Calculated properties

Li3Co2NiO6 (C2/m), +1.6% biaxial strain in the (001) plane, other dimensions held
functional: r²SCAN
magnetization M: 0.08 μB per atom

LiFe6Si4 (#166)
functional: PBE
a-axis lattice constant: 4.875 Å
c: 19.07 Å

ZnB4Ge (#47)
functional: PBEsol
DOS within ~0.2 eV of EF: 0.216 states/eV per atom

NiClI, sheet
functional: LDA+U
magnetization M: 0.67 μB per atom

luzonite-type Ga3InN4
functional: PET-OMAD-S (machine-learned potential)
K0: 165 GPa

Sr2ZrTiO6 (#87), [001] axis strained uniaxially by -0.5%
functional: PBEsol
remark: without LO-TO splitting
highest phonon wavenumber at q = 0 (without LO–TO splitting): 812 cm^-1

Al3NPAs (P3m1), -0.8% biaxial strain in the (0001) plane
functional: PBEsol
mean atomic volume: 17.4 Å3/atom

yttrium monoaluminate (YAlO3) (#155)
functional: PBEsol
lowest Γ-point phonon frequency excluding acoustic modes (imaginary reported as negative): 124.7 cm^-1
average ε∞: 3.967
static refractive index n(0) averaged over directions: 1.992
double refraction (ne − no): -0.081
experiment: YAlO3 (Pnma): refractive index = 1.95 (single crystal, at 370 nm, Ce-activated), size of the birefringence = 0.017 (single crystal, at 589 nm); YAlO3 (orthorhombic distorted perovskite (Pbnm), Pnma): electronic permittivity = 3.677 (single crystal, along a, 300 K, spectroscopic ellipsometry)

GeSi2O6 (#5), +1.6% biaxial strain parallel to (100)
functional: PBEsol
computed lowest direct band-gap energy E_dir: 4.838 eV

3R-copper indium oxide, +2.25% biaxial strain parallel to (11-20)
functional: PET-OMAD-S (machine-learned potential)
strain energy: 10.53 meV atom⁻¹
mean in-plane normal stress in the tension-positive convention: 5.459 GPa

A-type lanthanum sesquioxide, at 6 GPa
functional: vdW-DF-C09
computed lowest direct band-gap energy E_dir: 3.886 eV
experiment: La2O3 (C-form, Ia-3): optical gap = 5.6 eV (film, onset of strong absorption, UV absorption edge)

chalcopyrite beryllium silicon nitride, [001] axis strained uniaxially by +1.6%
functional: PBEsol
a-axis lattice constant: 4.032 Å
c: 8.260 Å
theoretical density: 3.220 g/cm³
average nearest-neighbour interatomic distance: 1.756 Å
minimum first-shell distance around Be: 1.769 Å
longest Be bond length in the first coordination shell: 1.769 Å
experiment: unstrained BeSiN2 (wurtzite, P63mc): density = 3.24 g/cm³ (calculated from lattice parameters, X-ray)

BaMn2SnO6 (#123), at 1.5 GPa
functional: PBEsol
mean atomic volume: 11.2 Å3/atom

CoFe (R-3m)
functional: PBEsol
remark: doubtful
DOS within ~0.2 eV of EF: 1.110 states/eV per atom
spin polarization near EF: -54.58 %

trigermanium tetranitride (Ge3N4) (#220)
functional: PBEsol
lowest Γ-point phonon frequency excluding acoustic modes (imaginary reported as negative): 143.5 cm^-1
average ε∞: 5.820
static refractive index n(0) averaged over directions: 2.412
double refraction (ne − no): 0.000
experiment: Ge3N4 (Fd-3m): refractive index = 2.4 (Brillouin scattering combined with laser ultrasonics)

WMoN2 (#156), (0001) plane strained biaxially by +1.5%, remaining dimensions unchanged
functional: vdW-DF-cx
computed E_gap: 0.00 eV

Ti5C2N3 (#12), +0.5% biaxial strain parallel to (001)
functional: r²SCAN
DOS within ~0.2 eV of EF: 0.337 states/eV per atom
strain energy: 0.886 meV atom⁻¹
mean in-plane normal stress in the tension-positive convention: 3.147 GPa

rock-salt magnesium monoxide, [110] axis strained uniaxially by +1.5%
functional: PBE
theoretical density: 3.461 g/cm³
average nearest-neighbour interatomic distance: 2.113 Å
minimum first-shell distance around O: 2.113 Å
longest O bond length in the first coordination shell: 2.139 Å
average lateral strain: -0.257 %
experiment: unstrained MgO (Fm-3m): density = 3.58 g/cm³ (Irtran 5)

GaBP2 (#160), -4.5% biaxial strain parallel to (0001)
functional: LAK
mean atomic volume: 15.1 Å3/atom

B27 titanium monosilicide, [010] axis strained uniaxially by -1.6%
functional: r²SCAN
DOS within ~0.2 eV of EF: 0.286 states/eV per atom
strain energy: 2.860 meV atom⁻¹
uniaxial stress (tension positive): -3.648 GPa

TaWMoRu (#216), +2% biaxial strain parallel to (001)
functional: PBE
mean atomic volume: 16.3 Å3/atom

Ir2RuPtSi8 (#25)
functional: PET-OMat-S (machine-learned potential)
lowest Γ-point phonon frequency excluding acoustic modes (imaginary reported as negative): 59.48 cm^-1

strontium titanium trioxide (SrTiO3) (#160)
functional: PET-OMAD-S (machine-learned potential)
mean atomic volume: 11.8 Å3/atom
experiment: SrTiO3 (Pm-3m): volume = 11.91 Å³/atom (diffraction)

SnSb7 (#148)
functional: PBE
DOS within ~0.2 eV of EF: 0.475 states/eV per atom

In2AlGaN3As (#38)
functional: LDA
ΔHf: -0.29 eV atom⁻¹

Co2HfSi2 (#139), at 16 GPa
functional: PBE
DOS within ~0.2 eV of EF: 0.448 states/eV per atom

Cs2LiInCl6 (#123)
functional: PBEsol
mean atomic volume: 27.9 Å3/atom
experiment: Cs2LiInCl6 (R-3m): volume = 28.02 Å³/atom (diffraction)

zirconium titanate (ZrTiO4) (#119), -1.6% biaxial strain parallel to (001)
functional: PBEsol
mean atomic volume: 12.7 Å3/atom

Mg2CdZn3O6 (#156), +1% biaxial strain parallel to (0001)
functional: PBE
hole effective mass mh* harmonically averaged over directions: 0.776 m_0
strain energy: 1.286 meV atom⁻¹
mean in-plane normal stress in the tension-positive convention: 1.689 GPa

Cd2ZnCl6, sheet, under an in-plane biaxial strain of +3.6%
functional: HSE06
VBM depth below vacuum: 8.84 eV

TiWO5 (#38), (100) plane strained biaxially by -4.5%, remaining dimensions unchanged
functional: PBE
DOS within ~0.2 eV of EF: 0.101 states/eV per atom
strain energy: 94.58 meV atom⁻¹
mean in-plane normal stress in the tension-positive convention: -28.15 GPa

Ti2SSe3 (#164), P-3m1 ordered phase, 12% dissimilar pairs
functional: PBE+D3(BJ)
DOS within ~0.4 eV of EF: 0.312 states/eV per atom
ΔE relative to the P3m1 configuration: 0.406 meV atom⁻¹